Q: What does r2SCAN+rVV10 give for Br3Cu2Rb (Cmcm)?
A: The atomic volume is 27.1 Å³/atom.

Task: estimate the r²SCAN result for SiU2 (C2/m) (spin-unpolarized).
Answer: E_form -0.26 eV atom⁻¹

Task: estimate the GGA-PBE result for Cs3NiO2 (P42/mnm).
Answer: E_form -0.95 eV atom⁻¹

Task: estimate the r2SCAN+rVV10 result for BiEuHg2 (Fm-3m).
Answer: largest atomic magnetic moment 6.89 Bohr magnetons, saturation magnetic polarisation Js 0.76 T, magnitude of the spin polarisation of the Fermi-level density of states 10 % and energy of the lowest non-ferromagnetic order relative to the ferromagnetic state 8 meV per magnetic atom

Task: estimate the r²SCAN result for Cl3O9P5 (Cm).
Answer: E_form -1.73 eV atom⁻¹

Experiment gives GaPO4 (C2221) a volume of 13.89 Å³/atom (diffraction).
Task: estimate the GGA-PBE result for α-cristobalite gallium phosphate.
Answer: atomic volume 15.0 Å³/atom

Task: estimate the GGA-PBE result for Tl3Ag5Se4 (Pm).
Answer: magnetic moment 0.00 Bohr magnetons per atom

Task: estimate the r²SCAN result for F4NaTi (Pbcn).
Answer: ρ 3.10 g/cm^3, energy relative to the most stable decomposition products -20 meV atom⁻¹ and cohesive energy 5.01 eV atom⁻¹

Q: What does r2SCANh give for AlN2NaZn (P3m1)?
A: The calculated direct gap Eg^dir is 1.77 eV, the ρ is 4.02 g/cm^3 and the energy relative to the most stable decomposition products is 64 meV atom⁻¹.

Task: estimate the r2SCAN+rVV10, from the optical spectrum result for Ta3Co2B3Te (C2/m) (wavelength: 633, thickness: 10).
Answer: intraband plasma energy ħω_p 2.49 eV

Task: estimate the r²SCAN result for Ba2Nb3O9Ta2 (P4/mmm).
Answer: magnetic moment 0.00 Bohr magnetons per atom

Q: What does GGA-PBE give for NdPdSn (P-62m)?
A: The E_form is -0.90 eV atom⁻¹.

Task: estimate the GGA-PBE result for BaCl6Mn (R-3).
Answer: magnetic moment 0.00 Bohr magnetons per atom

Task: estimate the r²SCAN result for LuCoAl (P3m1).
Answer: ρ 8.64 g/cm^3, cohesive energy 4.57 eV atom⁻¹ and DOS(EF) 0.62 per eV per atom

In experiments on RbH (Fm-3m), the volume is 27.35 Å³/atom (298 K, diffraction).
Q: What does GGA-PBE give for rock-salt RbH (Fm-3m)?
A: The atomic volume is 27.7 Å³/atom.

Task: estimate the r²SCAN result for La2Sb4Zn (P-4m2).
Answer: atomic volume 28.9 Å³/atom

As measured, Na2SO4 (Fddd) has a density of 2.698 g/cm³ (given as specific gravity) and a cohesive energy of 2877.2 kJ/mol, or 4.26 eV per atom (298 K).
Task: estimate the GGA-PBE result for Na2SO4 (I-42d).
Answer: ρ 2.30 g/cm^3, energy relative to the most stable decomposition products 19 meV atom⁻¹ and cohesive energy 4.31 eV atom⁻¹

Q: What does r²SCAN give for K3BaRhO5 (P1)?
A: The magnetic moment is 0.00 Bohr magnetons per atom.

Q: What does r2SCAN+U give for Co2Cs5O7 (P-1)?
A: The calculated electronic band gap is 0.94 eV.

Task: estimate the r²SCAN result for NbO4Tl (C2/c).
Answer: ρ 8.04 g/cm^3, energy relative to the most stable decomposition products 50 meV atom⁻¹ and cohesive energy 5.30 eV atom⁻¹

Task: estimate the r²SCAN result for Gd2H2N (P-3m1).
Answer: ρ 8.24 g/cm^3, energy relative to the most stable decomposition products -2 meV atom⁻¹, cohesive energy 4.66 eV atom⁻¹ and DOS(EF) 0.18 per eV per atom

Task: estimate the HSE result for AsBiP2Se6 (P1).
Answer: calculated electronic band gap 0.59 eV

Q: What does HSE give for AsF5 (arsenic pentafluoride) (P63/mmc)?
A: The calculated electronic band gap is 7.63 eV.

Task: estimate the r2SCAN+rVV10 result for La2Cu2Sb3As (I4mm).
Answer: E_form -0.88 eV atom⁻¹

Task: estimate the r²SCAN result for ReZn (R-3m).
Answer: energy relative to the most stable decomposition products 14 meV atom⁻¹

Task: estimate the r²SCAN result for GePU (P4/nmm).
Answer: magnetic moment 0.00 Bohr magnetons per atom

Task: estimate the GGA-PBE result for Cr2O13Ta4 (C2/m).
Answer: ρ 6.82 g/cm^3, energy relative to the most stable decomposition products 4 meV atom⁻¹ and cohesive energy 6.89 eV atom⁻¹

Task: estimate the r2SCAN+U result for Co2F12Rb5 (P4/m).
Answer: E_form -2.62 eV atom⁻¹

Task: estimate the r²SCAN result for CeNiBC (P4/nmm).
Answer: ρ 7.34 g/cm^3, energy relative to the most stable decomposition products -6 meV atom⁻¹, cohesive energy 6.11 eV atom⁻¹ and DOS(EF) 0.94 per eV per atom

Task: estimate the HSEsol result for CsF2Lu3O4 (P-3m1).
Answer: calculated direct gap Eg^dir 4.06 eV, ρ 8.37 g/cm^3 and energy relative to the most stable decomposition products 175 meV atom⁻¹

Q: What does r²SCAN give for cubic potassium hexabromopalladate(IV)?
A: The atomic volume is 30.6 Å³/atom.

Q: What does r2SCAN+rVV10 give for TiV2O7 (P21/m)?
A: The atomic volume is 13.9 Å³/atom.